Simulation summary

When Ga2Mn2YC (space group P4/mmm) (-1% uniaxial strain parallel to [100]) is calculated with GGA-PBEsol, the volume is 13.5 Å³/atom.
We ran r2SCAN meta-GGA on Cd3Sn3S2Se4 (space group P-3m1) and found that its volume is 24.1 Å³/atom.
In the lab, Ca2SnO4 (Pbam) at ambient pressure shows a volume of 13.02 Å³/atom (diffraction). We ran r2SCAN meta-GGA on Ca2SnO4 (space group Pbam) (at 6 GPa) and found that its volume is 12.5 Å³/atom.
We ran TM on ordered Zr0.5Ti1.5Pd (space group Amm2) and found that its volume is 16.8 Å³/atom.
We ran DFT-LDA on InTaF6 (space group R-3) and found that its volume is 23.5 Å³/atom.
When Cd7S5Te2 (space group R3m) is calculated with Stillinger-Weber (force field), the volume is 27.2 Å³/atom.
When FeLaO3 (Pnma) is measured, the volume is 12.14 Å³/atom (275 K, diffraction). When cubic perovskite FeLaO3 is calculated with r2SCAN meta-GGA, the volume is 11.8 Å³/atom.
We ran r2SCAN meta-GGA on In3BP2Sb2 (space group Cm) and found that its volume is 25.8 Å³/atom.
We ran HSE06 hybrid DFT on Al3GaN3P (space group Cm) and found that its volume is 12.8 Å³/atom.
When TaLi3SSe3 (space group R3m) is calculated with HSE06 hybrid DFT, the volume is 30.4 Å³/atom.
When CuSn4 (space group Ccce) (+2% uniaxial strain along [010]) is calculated with PET-MAD-S 1.6 (machine-learned potential) (remark: doubtful), the volume is 25.2 Å³/atom.
We ran r2SCAN-L on Al6WNbTi4 (space group C2/m) and found that its volume is 15.8 Å³/atom.
When MgHf2Zn (space group P4mm) is calculated with vdW-DF2, the volume is 21.1 Å³/atom.
When RhCs2F5 (space group P4/mmm) is calculated with GGA-PBEsol, the volume is 21.4 Å³/atom.
When In2Sc2S (space group R-3m) is calculated with r2SCAN+SOC, the volume is 22.6 Å³/atom.
When Ti4AlAsN2 (space group P-6m2) is calculated with AM05, the volume is 12.7 Å³/atom.
When Hg2Au2YMg (space group P-3m1) is calculated with r2SCAN meta-GGA, the volume is 21.3 Å³/atom.
Measurements on unstrained PtV (P4/mmm) find a volume of 14.08 Å³/atom (diffraction). When L10 PtV ((100) in-plane biaxial strain of +4.5%) is calculated with vdW-DF2, the volume is 16.6 Å³/atom.
When BiCo4In4Sb3 (space group P-43m) (-1% uniaxial strain parallel to [110]) is calculated with r2SCAN meta-GGA, the volume is 19.7 Å³/atom.
When La6AsP2Sb3 (space group C2/m) is calculated with HISS, the volume is 31.5 Å³/atom.
We ran PET-OMat-S (machine-learned potential) on Si6MoWCo4 (space group I4/mmm) and found that its volume is 12.0 Å³/atom.
We ran GGA-PBEsol on Ga4BAs5 (space group R3m) and found that its volume is 20.8 Å³/atom.
Measurements on GeS2 (I-42d) find a volume of 22.88 Å³/atom (diffraction). When GeS2 (space group I4/mcm) is calculated with DFT-LDA, the volume is 18.0 Å³/atom.
We ran MACE-MPA-0 (machine-learned potential) on InAuNiSn (space group P3m1) and found that its volume is 20.4 Å³/atom.